Simulation summary

When monoclinic Ag3InP2O8 [C2/m, monoclinic] (+3% biaxial strain in the (001) plane, other dimensions held) is calculated with HSE, the calculated band gap is 2.93 eV.
When tetragonal HfV2WO10 [P4, tetragonal] (at 5 GPa) is calculated with HSE, the calculated band gap is 2.46 eV.
We ran GGA-PBEsol on orthorhombic SrNb2O6 (strontium metaniobate) [Pmma, orthorhombic] and found that its calculated band gap is 2.19 eV. When SrNb2O6 (P21/c) is measured, the band gap is 4.18 eV (powder, UV-vis diffuse reflectance absorption edge).
When monoclinic Mg3SnSi2O8 [C2/m, monoclinic] (+2% biaxial strain in the (100) plane, other dimensions held) is calculated with DD-RSH-CAM, the calculated band gap is 4.43 eV.
When tetragonal RbMnSb [P4/nmm, tetragonal] is calculated with PBEsol+SOC (remark: not the ground state), the calculated band gap is 0.00 eV.
We ran HSE06+D3(BJ) on hexagonal gallium monotelluride [P6_3/mmc, hexagonal] (at 6 GPa) (remark: doubtful) and found that its calculated band gap is 0.32 eV. Experimentally, GaTe (P63/mmc) has a smallest direct gap of 1.45 eV (film, optical transmission).
We ran r²SCAN on cubic CsVI6 [F-43m, cubic] and found that its calculated band gap is 0.00 eV.
We ran HSE on chalcopyrite silver aluminium diselenide (+1% uniaxial strain along [001]) and found that its calculated band gap is 2.32 eV. Experimentally, unstrained AgAlSe2 (chalcopyrite, I-42d) has a band gap of 2.55 eV.
When orthorhombic Ni5In [Cmmm, orthorhombic] (spins ferromagnetic) is calculated with GGA-PBEsol, the calculated band gap is 0.00 eV.
We ran HSE on an atomically thin sheet of GaB3N2P2 (+1% uniaxial strain in its plane, at right angles to a shortest lattice vector) and found that its calculated band gap is 2.56 eV.
When Al4Ni3Ag [P-4m2] (+0.8% uniaxial strain along [001]) is calculated with r²SCAN, the calculated band gap is 0.00 eV.
When AlB2 [P6/mmm] (+1% uniaxial strain along [11-20]) is calculated with r²SCAN, the calculated band gap is 0.00 eV.
We ran GGA-PBEsol on SiO2 [P21] and found that its calculated band gap is 5.65 eV. Experimentally, SiO2 (phase not stated) has a band gap of 9.0 eV (300 K).
When rhombohedral AgPO3 (silver(I) metaphosphate) [R-3, rhombohedral] is calculated with r2SCANh, the calculated band gap is 2.51 eV.
When tetragonal dimolybdenum boride (+1% uniaxial strain along [001], other dimensions held) is calculated with DFT-LDA, the calculated band gap is 0.00 eV. When unstrained Mo2B (I4/mcm) is measured, the band gap is 0 eV (a metal, no gap).
We ran HSE on triclinic AgHg2InSe2S2 [P1, triclinic] and found that its calculated band gap is 0.67 eV.
When orthorhombic BaYAgSe3 [Cmcm, orthorhombic] (-1% biaxial strain in the (001) plane) is calculated with GGA-PBEsol, the calculated band gap is 1.11 eV.
We ran r²SCAN on tetragonal MnCo4Pd4 [I4/mmm, tetragonal] (on the lattice of MnCo4Ni4) and found that its calculated band gap is 0.00 eV.
When Au2ZnGa3 [P-4m2] is calculated with GGA-PBEsol, the calculated band gap is 0.00 eV.
We ran HISS on tetragonal SrMgAl3 [I-4m2, tetragonal] and found that its calculated band gap is 0.00 eV.
When trigonal Mn3Co5Ni2 [P3m1, trigonal] (on the lattice of Mn3Co5Pd2) is calculated with r²SCAN, the calculated band gap is 0.00 eV.
When tetragonal Au4MnTe4 [I-42m, tetragonal] is calculated with GGA-PBEsol, the calculated band gap is 0.00 eV.
We ran PBE0-1/3 on trigonal Zr2TiS6 [P-31m, trigonal] (P-31m order with 33% unlike pairs) and found that its calculated band gap is 2.51 eV.
We ran GW (G0W0@r2SCAN) on monoclinic BiO2 (dibismuth tetroxide) [C2/c, monoclinic] and found that its calculated band gap is 2.39 eV. Experimentally, BiO2 (C2/c) has an optical gap of 2.0 eV (monoclinic, powder, UV-Vis diffuse reflectance).
We ran GGA-PBEsol on rock-salt rubidium chloride [Fm-3m, cubic] and found that its calculated band gap is 4.89 eV. Measurements on it find a band gap of 8.2 eV (NaCl type).
When GaAl4As4Sb [Imm2] (-1.5% biaxial strain in the (001) plane) is calculated with HSE, the calculated band gap is 1.61 eV.
We ran vdW-DF-cx on tetragonal Y2TiIrSi2 [P-4m2, tetragonal] (on the lattice of Y2TiCoSi2) and found that its calculated band gap is 0.00 eV.
We ran r²SCAN on rhombohedral AuSbO2 [R-3m, rhombohedral] (on the lattice of InSbO2) and found that its calculated band gap is 0.00 eV.
When monoclinic Ba2MnP2O8 [C2/m, monoclinic] (+1.6% biaxial strain in the (001) plane, other dimensions held) is calculated with HISS, the calculated band gap is 4.60 eV.
We ran PBEsol+DMFT on Heusler FeCo2In [Fm-3m, cubic] and found that its calculated band gap is 0.00 eV.
When rhombohedral Pb4CdSe2Te3 [R3m, rhombohedral] is calculated with GGA-PBEsol, the calculated band gap is 0.49 eV.
We ran HSEsol on an atomically thin sheet of WMoS4 and found that its calculated band gap is 2.18 eV.